Ag2SiTe3 (space group Imm2), (010) surface, 12.9 Å film by PBEsol => surface energy 0.2 J/m²
Hf2Ta2SSe7 (space group P3m1), Sc_{Ta} defect (next to 3 S and 3 Se), 1-in-6 replacement by rVV10 => density of states within about 0.4 eV of the Fermi level 0.353 states/eV per atom
cubic BaFeO3 (space group Pm-3m), In substituting for Fe, 1 in 8 by r2SCAN => lattice constant a 3.968 Å, mean distance from the doped site to its 6 nearest neighbours 2.142 Å, change in volume per atom 2.271 %
Mg2AgInS4 (space group I-42m), Sb substituting for Mg, 1 in 10 by HSE06 (remark: doubtful: the moment doesn't fit the electron count, so bands are partly filled on this k-mesh) => calculated widest gap near the Fermi level 2.206 eV, calculated gap between filled and empty levels 0.000 eV, net spin moment of the cell 0.750 μB, largest spin moment on one atom 0.223 μB
Al2PAs(100) (space group Pmn21), slab thickness = 9.8 Å by HSE06 => calculated band gap 2.4 eV
Ti4Mn4VFe3Al4 (space group P-43m) by r2SCAN (remark: doubtful) => energy of formation -0.3 eV per atom
Y5PdIn4(101) (space group P4/mmm), slab thickness = 10.3 Å by HSE06 => work function 3.5 eV
Ag4SiGeTe6 (space group Cm) by PET-OMat-S (machine-learned potential) => bulk modulus 39 GPa
ScVFe2 (space group P4/mmm) by vdW-DF3-opt2 (remark: doubtful) => mean Fermi velocity 1.929 10⁵ m/s
CaAgCu4 (space group F-43m), Na_{Ca} defect, 1-in-4 replacement by r2SCAN => lattice constant a 7.076 Å, mean distance from the doped site to its 16 nearest neighbours 2.940 Å, change in volume per atom -1.407 %
WRh3 (space group Pm-3m) by PBEsol => bulk modulus 319 GPa
SrAlSiH (space group P3m1), (11-20) surface, 12.6 Å film by HSE06 => calculated band gap 1.1 eV [experiment: bulk SrAlSiH (P3m1): optical gap 0.63 eV (at an unstated temperature, by optical absorption)]
4H-SiC, Ag_{Si} defect (site 1 of 2), 1-in-16 replacement by LDA (remark: doubtful) => net spin moment of the cell 1 μB
Nb5WC3N3 (space group P3m1), B_{N} defect (site 2 of 3), 1-in-12 replacement by r2SCAN => lattice constant a 2.988 Å, lattice constant c 17.19 Å, mean distance from the doped site to its 6 nearest neighbours 2.249 Å, change in volume per atom 0.587 %
NiAu5 (space group C2/m) by HSEsol => calculated band gap 0.0 eV
Pb2STe (space group R-3m), Pb_{Te}^{0} defect, 32 atoms/cell by LDA (remark: doubtful) => net spin moment of the cell 0.446 μB, largest spin moment on one atom 0.055 μB